{"compound": "ordered Sn₀.₀₆₂₅Ge₀.₀₆₂₅Si₀.₈₇₅", "space_group": "P-42m", "method": "GFN1-xTB (tight binding)", "remark": "without LO-TO splitting", "maximum zone-center phonon frequency (no LO-TO splitting) [1/cm]": 461}
{"compound": "rutile hafnia", "space_group": "P4₂/mnm", "system": "(001) plane strained biaxially by +3%", "method": "PET-OMat-S (machine-learned potential)", "remark": "without LO-TO splitting", "maximum zone-center phonon frequency (no LO-TO splitting) [1/cm]": 721, "experiment": "unstrained HfO2 (P21/c): highest zone-centre phonon 773 cm⁻¹ (Raman scattering)"}
{"compound": "AlBNP", "space_group": "P-6m2", "method": "r2SCAN+D3(BJ)+SOC", "remark": "without LO-TO splitting", "maximum zone-center phonon frequency (no LO-TO splitting) [1/cm]": 1046}
{"compound": "c-boron arsenide", "method": "PBEsol", "remark": "without LO-TO splitting", "maximum zone-center phonon frequency (no LO-TO splitting) [1/cm]": 693, "experiment": "highest zone-centre phonon 698 cm⁻¹ (zinc blende, single crystal, 294 K, Raman spectroscopy)"}